Simulation summary

We ran GGA-PBEsol on tetragonal scheelite BiVO4 [I41/a] (-3% uniaxial strain along [001]) and found that its volume is 12.4 Å^3/atom. When unstrained BiVO4 (Pbcn) is measured, the volume is 13.46 Å³/atom (diffraction). When β-PbO$_2$ [P4$_2$/mnm] is calculated with SCAN+rVV10, the formation enthalpy is -0.97 eV atom⁻¹. As measured, it has a formation enthalpy of -276.6 kJ/mol (tetragonal, 293 K). When GaCo$_3$ [Pm$\bar{3}$m] ((001) biaxial strain, ε = +1%) is calculated with GGA-PBEsol, the orbital magnetic moment of the most magnetic element is 0.085 μB, the elastic strain energy is 0.643 meV/atom and the average in-plane stress (tensile positive) is 0.830 GPa. We ran r²SCAN on Mg$_2$Sr$_3$P$_4$ [C2/m] ((100) biaxial strain, ε = +1%) and found that its unit-cell parameter a is 15.99 Å, its b-axis length is 4.380 Å, its c lattice constant is 6.916 Å, its crystal density is 3.225 g/cm3, its mean nearest-neighbour distance is 2.675 Å and its minimum distance from Sr to its nearest neighbors is 3.065 Å. When hexagonal close-packed Al is calculated with EAM (force field), the Debye temperature from elastic wave velocities is 448.7 K. Experimentally, Al (phase not stated) has a Debye temperature of 428 K (low temperature limit). We ran HSE06 on Hf2NbSn [Cmcm] and found that its volume is 20.5 Å^3/atom. We ran SOGGA on In$_4$C$_2$SSe [I$\bar{4}$] and found that its volume is 20.9 Å^3/atom. We ran TPSS on TiSe$_2$ [R$\bar{3}$m] and found that its electronic density of states near the Fermi level (within about 0.2 eV) is 0.270 states/eV per atom and its avg. Fermi velocity v$_F$ is 3.733 10⁵ m/s. We ran r²SCAN on Pt$_6$CoCr [P4mm] ((001) biaxial strain, ε = -2%) and found that its electronic density of states near the Fermi level (within about 0.4 eV) is 0.978 states/eV per atom, its maximum site-projected spin moment is 3.215 μB and its average in-plane stress (tensile positive) is -7.516 GPa. We ran r2SCAN+D3(BJ) on Nb$_{13}$LiO$_{33}$ [C2/m] (strained +2.25% in shear between [100] and [010]) (remark: doubtful: the cells may differ in a second way, such as a distortion that only some of them made, so their differences needn't come from the stated change) and found that its calculated band gap is 2.27 eV. We ran EAM (force field) on Cu$_4$PtCo$_2$ [Imm2] and found that its bulk modulus B is 143 GPa. When 1T-VS$_2$ [P$\bar{3}$m1] is calculated with r2SCAN+D3(BJ), the unit-cell parameter a is 3.176 Å, the c lattice constant is 5.787 Å, the crystal density is 3.780 g/cm3, the mean nearest-neighbour distance is 2.335 Å and the d$_{min}$(V–any atom) is 2.335 Å. As measured, VS2 (P-3m1) has a = 3.221, c = 5.755 Å (octahedral coordination). We ran GGA-PBEsol on Zn$_3$Hg$_3$Se$_5$Te [P3m1] (remark: without LO-TO splitting) and found that its highest phonon wavenumber at q = 0 (without LO–TO splitting) is 223 cm⁻¹. When Cu$_6$Rh [Fmmm] is calculated with MACE-MPA-0 (machine-learned potential), the wavenumber of the lowest-lying optical phonon at the Brillouin zone centre (negative if imaginary) is -68.41 cm⁻¹. We ran LDA on AlBa$_2$GeP [P2$_1$/m] (remark: doubtful: the gap is so narrow that the bands may be crossed or inverted) and found that its calculated direct gap E$_g$,dir is 0.237 eV. We ran MACE-MPA-0 (machine-learned potential) on Nb3Si2 [P4/mbm] (at 15 GPa) and found that its volume is 14.9 Å^3/atom. When Ni$_2$PtMn [P4/mmm] is calculated with PET-OMat-S (machine-learned potential), the Hill shear modulus is 94.73 GPa, the polycrystalline Young's modulus (Hill) is 238.7 GPa, the c$_{11}$ is 244.3 GPa, the c$_{12}$ is 130.2 GPa, the c$_{13}$ is 125.8 GPa and the c$_{33}$ is 238.0 GPa. We ran r²SCAN on Cu$_3$AgSr$_4$ [Pmm2] and found that its volume is 29.2 Å^3/atom. When Ge3SSeTe [Cm] is calculated with GGA-PBEsol, the calculated band gap is 0.28 eV. When Ru$_2$TaZrBa$_4$O$_{12}$ [R$\bar{3}$m] ((0001) biaxial strain, ε = -0.5%) is calculated with GGA-PBEsol, the magnetization M is 0.15 μB/atom. We ran r2SCAN+D3(BJ) on C$_{30}$H$_{18}$ [C2/c] and found that its volume is 10.0 Å^3/atom. Measurements on it find a volume of 10.65 Å³/atom (296 K, diffraction). We ran GGA-PBEsol on ZnB2GeN4 [I-42m] and found that its c$_{33}$ is 506.7 GPa, its c$_{44}$ is 217.2 GPa, its Poisson's ratio (Voigt–Reuss–Hill average) is 0.226, its polycrystalline P-wave velocity is 9.665 km s⁻¹, its transverse elastic wave velocity in the polycrystal is 5.750 km s⁻¹ and its Debye temperature from elastic wave velocities is 936.6 K. We ran evGW0@PBEsol on Zn$_3$Mg$_2$Se$_5$ [Imm2] and found that its calculated direct gap E$_g$,dir is 3.019 eV. When CoNiV2Sb4 [P-3m1] (+0.75% biaxial strain in the (0001) plane) is calculated with PET-OMAD-S (machine-learned potential), the elastic strain energy is 0.936 meV/atom and the average in-plane stress (tensile positive) is 1.131 GPa. When Pb3HgSSe3 [Cm] is calculated with HSE06, the bulk modulus B is 24 GPa. We ran SevenNet-0 (machine-learned potential) on Ti$_2$Zr$_2$HfO$_{10}$ [R3m] (15 GPa) and found that its volume is 9.9 Å^3/atom. We ran r²SCAN on Cr$_4$CP$_3$ [C2] (4 GPa) and found that its volume is 10.6 Å^3/atom. We ran MACE-MPA-0 (machine-learned potential) on Al$_4$B$_3$P$_3$As$_4$ [R3m] and found that its wavenumber of the lowest-lying optical phonon at the Brillouin zone centre (negative if imaginary) is 40.82 cm⁻¹. When Ni$_3$Co$_3$FeMn [Cccm] ((001) plane strained biaxially by +2%, remaining dimensions unchanged) is calculated with HSE06, the magnetization M is 1.91 μB/atom. We ran GGA-PBEsol on WFe2Ni [P4/mmm] (+0.8% biaxial strain in the (001) plane) (remark: doubtful: the k-mesh, or the interpolation on it, may be too coarse) and found that its MAE per atom (> 0 for easy axis) is 0.078 meV/atom and its K$_u$ is 1.087 MJ/m³. When CsHBr$_2$ [I4/mcm] (strained +2.25% in shear between [110] and [001]) is calculated with r²SCAN, the elastic strain energy is 0.257 meV/atom and the shear component of the stress tensor is 0.106 GPa. We ran LDA on K2GaH5 [P4/mmm] and found that its c$_{33}$ is 76.85 GPa, its c$_{44}$ is 21.19 GPa, its Poisson's ratio (Voigt–Reuss–Hill average) is 0.211, its polycrystalline P-wave velocity is 4.668 km s⁻¹, its transverse elastic wave velocity in the polycrystal is 2.824 km s⁻¹ and its Debye temperature from elastic wave velocities is 385.6 K.